DFT results

Within LDA, TaTiSiGe in Pmm2 ([010] axis strained uniaxially by +1%) is found to have a DOS within ~0.2 eV of EF of 0.542 states/eV per atom.
Within LDA, CdSiPCl in P3m1 (remark: doubtful) is found to have a DOS within ~0.2 eV of EF of 0.196 states/eV per atom.
Within LDA, antifluorite magnesium plumbide (biaxially strained by -1.5% in the (001) plane) (remark: doubtful: the k-mesh, or the interpolation on it, may be too coarse) is found to have a DOS within ~0.2 eV of EF of 0.111 states/eV per atom.
Within PBE, PtCrO₂ (platinum chromium oxide) in R3̄m (remark: not the ground state; doubtful) is found to have a DOS within ~0.2 eV of EF of 0.152 states/eV per atom and a spin polarization P close to the Fermi level of -0.87 %.
Within PBEsol, LuRu₂Si₂ (lutetium ruthenium silicide) in I4/mmm (lattice parameters set to LaRu₂Si₂ values) is found to have a DOS within ~0.2 eV of EF of 0.528 states/eV per atom, a direction-averaged ωp of 4.420 eV, a ħω_p,ab of 4.012 eV, a Drude plasma frequency for light polarized along c of 5.140 eV, a bulk resistivity × MFP, directional mean of 13.85 10⁻¹⁶ Ω m² and a product of resistivity and electron mean free path in the ab plane of 16.57 10⁻¹⁶ Ω m².
intermetallic TiRuPtAl in P4mm was studied in TPSS, where its DOS within ~0.2 eV of EF equals 0.510 states/eV per atom and its mean magnitude of the group velocity on the Fermi surface equals 3.371 10⁵ m/s.
Within PBEsol, intermetallic PtAgCuAl in Pmmm (+1% strain along [010], no Poisson relaxation) is found to have a DOS within ~0.2 eV of EF of 0.374 states/eV per atom, a mean magnitude of the group velocity on the Fermi surface of 7.035 10⁵ m/s, a strain-induced change in total energy of 0.892 meV/atom and a uniaxial stress (tension positive) of 2.252 GPa.
WP2 in C2/m (-1.5% biaxial strain in the (001) plane, other dimensions held) was studied in WC, where its DOS within ~0.2 eV of EF equals 0.260 states/eV per atom.
Ti₃C₂ (titanium carbide) in R3m (biaxially strained by +1% in the (0001) plane) was studied in PBE, where its DOS within ~0.2 eV of EF equals 0.458 states/eV per atom, its strain-induced change in total energy equals 3.059 meV/atom and its mean in-plane stress (negative in compression) equals 4.153 GPa.
WNbSe₂Te₂ in P3m1 was studied in LDA, where its DOS within ~0.2 eV of EF equals 0.554 states/eV per atom.
MoO2Se in P4/mmm (at 10 GPa) was studied in PBE (remark: doubtful), where its DOS within ~0.2 eV of EF equals 0.158 states/eV per atom and its mean magnitude of the group velocity on the Fermi surface equals 4.825 10⁵ m/s.
Within PBEsol, MnFePt6 in P4/mmm is found to have a DOS within ~0.2 eV of EF of 0.841 states/eV per atom, a spin polarization P close to the Fermi level of 2.26 % and a maximum spin magnetic moment on a single atom of 3.690 μ_B.
θ-CuAl₂ was studied in PBE+D3(BJ), where its DOS within ~0.2 eV of EF equals 0.333 states/eV per atom.
Within r2SCAN, intermetallic NiFe₉ in P6̄m2 is found to have a DOS within ~0.2 eV of EF of 1.060 states/eV per atom, a spin polarization P close to the Fermi level of -74.92 % and a maximum spin magnetic moment on a single atom of 2.769 μ_B. As measured, Fe0.9Ni0.1 (alloy, Im-3m) has an ordered moment of 2.41 μB (polycrystal, for Fe, 298 K, disordered, neutron scattering).
TaInSe2 in P-6m2 (+3% shear strain between [0001] and [1-100]) was studied in PBEsol, where its DOS within ~0.2 eV of EF equals 0.367 states/eV per atom, its mean magnitude of the group velocity on the Fermi surface equals 4.885 10⁵ m/s, its strain-induced change in total energy equals 0.511 meV/atom and its shear component of the stress tensor equals 0.220 GPa.
Within PBE, a 2D form of MoReS₄ (molybdenum rhenium sulfide) (+1.6% in-plane biaxial strain) is found to have a DOS within ~0.2 eV of EF of 0.588 states/eV per atom, a strain-induced change in total energy of 3.995 meV/atom and an avg. in-plane σ2D (tension > 0) of 1.016 N/m.
La2PtO4 in I4/mmm (at 2 GPa) was studied in LDA+U (remark: doubtful), where its DOS within ~0.2 eV of EF equals 0.313 states/eV per atom.
Within PBEsol, Sc₃PbC (scandium lead carbide) in Pm3̄m is found to have a DOS within ~0.2 eV of EF of 0.500 states/eV per atom, a Voigt–Reuss–Hill shear modulus of 83.88 GPa, a Young's modulus (Voigt–Reuss–Hill average) of 199.0 GPa, an elastic stiffness c11 of 232.4 GPa, an elastic stiffness c12 of 42.36 GPa and an elastic stiffness c44 of 77.17 GPa.
Within MS2, Pt₂VSe₄Te₂ in P3̄m1 (pressure: 2 GPa) is found to have a DOS within ~0.2 eV of EF of 0.326 states/eV per atom, a spin polarization P close to the Fermi level of 47.21 % and a maximum spin magnetic moment on a single atom of 1.759 μ_B.
Ta₃AlC₄ (tantalum aluminum carbide) in Cmmm was studied in PBE, where its DOS within ~0.2 eV of EF equals 0.269 states/eV per atom, its Voigt–Reuss–Hill shear modulus equals 195.9 GPa and its Young's modulus (Voigt–Reuss–Hill average) equals 481.0 GPa.
Within PBE, CSi₇ in P4̄3m is found to have a DOS within ~0.2 eV of EF of 0.047 states/eV per atom, a Voigt–Reuss–Hill shear modulus of 73.19 GPa, a Young's modulus (Voigt–Reuss–Hill average) of 178.0 GPa, an elastic stiffness c11 of 178.9 GPa, an elastic stiffness c12 of 67.08 GPa and an elastic stiffness c44 of 87.62 GPa.
A 2D form of TiVZrS₆ (titanium vanadium zirconium sulfide) was studied in PBEsol, where its DOS within ~0.2 eV of EF equals 0.497 states/eV per atom, its spin polarization P close to the Fermi level equals 39.33 % and its maximum spin magnetic moment on a single atom equals 0.483 μ_B.
Within LAK, Ca₂BiTaO₆ (calcium bismuth tantalum oxide) in P4/mmm (lattice parameters set to Sr₂BiTaO₆ values) is found to have a DOS within ~0.2 eV of EF of 0.085 states/eV per atom.
Within PBEsol, intermetallic PtMn in P4/mmm (biaxially strained by -1% in the (110) plane) (remark: not the ground state) is found to have a DOS within ~0.2 eV of EF of 0.628 states/eV per atom, a mean magnitude of the group velocity on the Fermi surface of 4.769 10⁵ m/s, a spin polarization P close to the Fermi level of -8.04 %, a maximum spin magnetic moment on a single atom of 3.610 μ_B, a strain-induced change in total energy of 2.750 meV/atom and a mean in-plane stress (negative in compression) of -2.845 GPa. As measured, unstrained PtMn (P4/mmm) has an ordered moment of 4.3 μB (powder, for Mn, 295 K, neutron diffraction).
Within optB88-vdW, Ti₂NbN₃ (titanium niobium nitride) in I4/mmm (biaxially strained by +2.4% in the (001) plane) is found to have a DOS within ~0.2 eV of EF of 0.459 states/eV per atom.
Within r2SCAN+D3(BJ), hafnium trichloride (HfCl₃) in P6₃/mcm (pressure: 1.5 GPa) (remark: doubtful) is found to have a DOS within ~0.2 eV of EF of 0.299 states/eV per atom.
Tl₂CO in P3m1 was studied in optB86b-vdW, where its DOS within ~0.2 eV of EF equals 0.225 states/eV per atom and its mean magnitude of the group velocity on the Fermi surface equals 4.252 10⁵ m/s.
A15 V₃Ge in Pm3̄n was studied in LDA, where its DOS within ~0.2 eV of EF equals 1.488 states/eV per atom.
Within r2SCAN, Ge₄C in I4̄m2 is found to have a DOS within ~0.2 eV of EF of 0.039 states/eV per atom.
Within PBEsol, CuSnO₂ (copper tin oxide) in Imma (biaxially strained by -1% in the (100) plane) is found to have a DOS within ~0.2 eV of EF of 0.463 states/eV per atom, a spin polarization P close to the Fermi level of 12.28 %, a maximum spin magnetic moment on a single atom of 0.154 μ_B, a strain-induced change in total energy of 1.423 meV/atom and a mean in-plane stress (negative in compression) of -1.077 GPa.
Within PBEsol, V₂TaTiC₄ (vanadium tantalum titanium carbide) in C2/m is found to have a DOS within ~0.2 eV of EF of 0.436 states/eV per atom.
intermetallic Co₂PtPd in Cmmm was studied in PBE, where its DOS within ~0.2 eV of EF equals 1.195 states/eV per atom, its mean magnitude of the group velocity on the Fermi surface equals 3.129 10⁵ m/s, its spin polarization P close to the Fermi level equals -69.67 % and its maximum spin magnetic moment on a single atom equals 1.907 μ_B.